Calculated properties

At the LDA level, tetragonal CN₃TaV₃ in P4mm, #99 shows a DOS within ~0.2 eV of EF of 0.761 states/eV per atom. Experimentally, unstrained InMnPd2 (Fm-3m) has an ordered moment of 4.3 μB (powder, for Mn, neutron diffraction). At the r²SCAN+SOC level, L21 InMnPd₂ (biaxial ε∥ = -1.5%, (001) plane) shows a DOS within ~0.2 eV of EF of 0.424 states/eV per atom, a highest spin magnetic moment among all atomic sites of 4.181 μB and a largest absolute orbital contribution to an atom's magnetic moment of 0.009 μB. At the PBEsol level, orthorhombic AsGa₂In₂N₃ in Pmm2, #25 (biaxial ε∥ = +1.2%, (010) plane) shows a DOS within ~0.2 eV of EF of 0.117 states/eV per atom, an E_strain of 3.036 meV atom⁻¹ and a direction-averaged in-plane stress σip (positive for tension) of 2.538 GPa. At the PBEsol level, tetragonal As₂PbZn in I4̄2d, #122 (pressurized to 2 GPa) shows a DOS within ~0.2 eV of EF of 0.061 states/eV per atom. At the MS-PBEl level, hexagonal Ag₃In in P6₃/mmc, #194 (at the lattice parameters of Pd₃In) shows a DOS within ~0.2 eV of EF of 0.264 states/eV per atom. At the HSE06 level, tetragonal Al₈Ge in I4/mmm, #139 shows a DOS within ~0.2 eV of EF of 0.345 states/eV per atom. At the LDA level, orthorhombic MoV₂ in Fmmm, #69 shows a DOS within ~0.2 eV of EF of 1.136 states/eV per atom and an avg. Fermi velocity vF of 4.411 10⁵ m/s. At the r2SCAN level, orthorhombic RuTi₃ in Immm, #71 (biaxial ε∥ = +2%, (001) plane) shows a DOS within ~0.2 eV of EF of 1.016 states/eV per atom, an avg. Fermi velocity vF of 2.666 10⁵ m/s, an E_strain of 10.76 meV atom⁻¹ and a direction-averaged in-plane stress σip (positive for tension) of 5.299 GPa. According to rMS-RPBEl, monoclinic ordered Zr₀.₂₅Ti₀.₇₅Si in Pm, #6 has a DOS within ~0.2 eV of EF of 0.289 states/eV per atom. According to HSE06, tetragonal Ni₂RuY₃ in P4/mmm, #123 (at the lattice parameters of Y₃RuAu₂) has a DOS within ~0.2 eV of EF of 0.510 states/eV per atom. According to HISS, rhombohedral PtTe in R3̄m, #166 (biaxial ε∥ = -1.6%, (0001) plane) has a DOS within ~0.2 eV of EF of 0.372 states/eV per atom and an avg. Fermi velocity vF of 9.666 10⁵ m/s. According to LAK, CoAsTe in Pmn21 has a DOS within ~0.2 eV of EF of 0.167 states/eV per atom. According to PBEsol, cubic CFe₃Pd in Pm3̄m, #221 has a DOS within ~0.2 eV of EF of 0.970 states/eV per atom, a spin polarization near the Fermi level of -49.57 % and a highest spin magnetic moment among all atomic sites of 1.911 μB. At the LDA (VWN) level, rhombohedral AsLaScTe in R3m, #160 shows a DOS within ~0.2 eV of EF of 0.699 states/eV per atom and an avg. Fermi velocity vF of 2.805 10⁵ m/s. According to MS2, tetragonal B₂NNi₂Sr in I4/mmm, #139 has a DOS within ~0.2 eV of EF of 0.429 states/eV per atom. At the HISS level, orthorhombic MoTi₃ in Immm, #71 shows a DOS within ~0.2 eV of EF of 0.750 states/eV per atom and an avg. Fermi velocity vF of 3.834 10⁵ m/s. According to PBEsol, cubic AgAuIn₂ in Fm3̄m, #225 (at the lattice parameters of Mg₂AuAg) has a DOS within ~0.2 eV of EF of 0.415 states/eV per atom, a Drude plasma energy ħω_p averaged over directions of 8.349 eV and a bulk resistivity × MFP, directional mean of 7.914 10⁻¹⁶ Ω m². At the HSE12s level, bcc Mo (-1.5% strain applied along the [001] axis) shows a DOS within ~0.2 eV of EF of 0.450 states/eV per atom and an avg. Fermi velocity vF of 9.555 10⁵ m/s. At the optB88-vdW level, orthorhombic IrMnNiV in Pmmm, #47 (+2% strain applied along the [100] axis) (remark: doubtful) shows a DOS within ~0.2 eV of EF of 0.987 states/eV per atom, an avg. Fermi velocity vF of 2.861 10⁵ m/s, a spin polarization near the Fermi level of -2.17 % and a highest spin magnetic moment among all atomic sites of 2.474 μB. At the TM level, orthorhombic C₄Si₃W in Amm2, #38 shows a DOS within ~0.2 eV of EF of 0.385 states/eV per atom. At the PBEsol level, hexagonal SV in P6̄m2, #187 (at the lattice parameters of NbS) shows a DOS within ~0.2 eV of EF of 0.971 states/eV per atom and an avg. Fermi velocity vF of 2.893 10⁵ m/s. At the r2SCAN level, rhombohedral AsBi₃In₄ in R3m, #160 shows a DOS within ~0.2 eV of EF of 0.069 states/eV per atom. Experimentally, NaMnSb (P4/nmm) has an ordered moment of 4.08 μB (powder, for Mn, 24 K, neutron diffraction). According to PBEsol+SOC, NaMnSb in P4/nmm (remark: not the ground state) has a DOS within ~0.2 eV of EF of 0.659 states/eV per atom, a highest spin magnetic moment among all atomic sites of 3.756 μB and a largest absolute orbital contribution to an atom's magnetic moment of 0.050 μB. According to r²SCAN+SOC, rhombohedral CGaV₂ in R3̄m, #166 has a DOS within ~0.2 eV of EF of 0.605 states/eV per atom and an avg. Fermi velocity vF of 3.263 10⁵ m/s. At the rMS-RPBEl level, ScMnRhPt in F-43m shows a DOS within ~0.2 eV of EF of 0.435 states/eV per atom, an avg. Fermi velocity vF of 4.471 10⁵ m/s, a spin polarization near the Fermi level of -1.63 % and a highest spin magnetic moment among all atomic sites of 4.076 μB. According to PBEsol, tetragonal Ag₂Al₂Sr in I4/mmm, #139 has a DOS within ~0.2 eV of EF of 0.515 states/eV per atom, a Voigt–Reuss–Hill shear modulus of 16.19 GPa, an E_Hill of 44.75 GPa, a c11 of 104.3 GPa, a c12 of 20.98 GPa and a c13 of 60.77 GPa. At the r2SCAN level, Ru2ZnAl3 in Cmmm (on the lattice of Ru2AuAl3) shows a DOS within ~0.2 eV of EF of 0.351 states/eV per atom, a Drude plasma energy ħω_p averaged over directions of 4.529 eV and a bulk resistivity × MFP, directional mean of 14.46 10⁻¹⁶ Ω m². According to rSCAN, tetragonal AuNbTiZr in P4mm, #99 has a DOS within ~0.2 eV of EF of 1.005 states/eV per atom. According to PBEsol, trigonal Al₃NiTi₂ in P3m1, #156 (at the lattice parameters of Ti₂AgAl₃) has a DOS within ~0.2 eV of EF of 0.841 states/eV per atom. According to HSE06, tetragonal RuW in P4₂/mmc, #131 has a DOS within ~0.2 eV of EF of 0.736 states/eV per atom. According to r2SCAN, hexagonal STa in P6₃/mmc, #194 has a DOS within ~0.2 eV of EF of 0.571 states/eV per atom and an avg. Fermi velocity vF of 6.534 10⁵ m/s. According to PBEsol, tetragonal CuNb₂ in I4/mcm, #140 has a DOS within ~0.2 eV of EF of 0.878 states/eV per atom.